Simulation summary

| formula | symmetry | system | method | energy of formation [eV/atom] | measured |
|---|---|---|---|---|---|
| Fe₂Pt | I4₁/amd | - | r²SCAN | -0.22 | - |
| B₃CCr | Pmn2₁ | - | r²SCAN | 0.08 | - |
| Cr4GaB4 | Immm | - | GGA-PBE | -0.42 | - |
| AsNi₇ | Fm3̄m | - | GGA-PBE | -0.07 | - |
| InLu₃S₆ | Fdd2 | - | r²SCAN | -1.88 | - |
| F₆FeOSb | Cc | - | PBE+U | -2.43 | - |
| I₂SeSr₂ | P3̄m1 | - | GGA-PBE | -1.85 | - |
| CaO₃Pt | P6₃22 | - | HSE | -1.57 | - |
| ClI₄Na₅ | Cmc2₁ | - | GGA-PBE | -1.37 | - |
| chalcopyrite AgTe₂Tl | - | without spin polarization | r²SCAN+rVV10 | -0.12 | AgTe2Tl (I-4m2): formation enthalpy -0.1609 eV/atom (298 K, EMF) |
| AcBaHfO₆Sc | P2₁ | - | r²SCAN | -3.73 | - |
| LuSiO2N | P21 | - | r²SCAN | -2.71 | - |
| Co₂Hf₃IrSn₃ | P6̄2m | - | r²SCAN | -0.47 | - |
| BiK₂O₆Ta | P4/mbm | - | r²SCAN | -2.07 | - |
| Pr4Lu2O9 | C2/m | - | r²SCAN | -3.65 | - |
| HfSn(PO4)2 | C2 | no spin | GGA-PBE | -2.43 | - |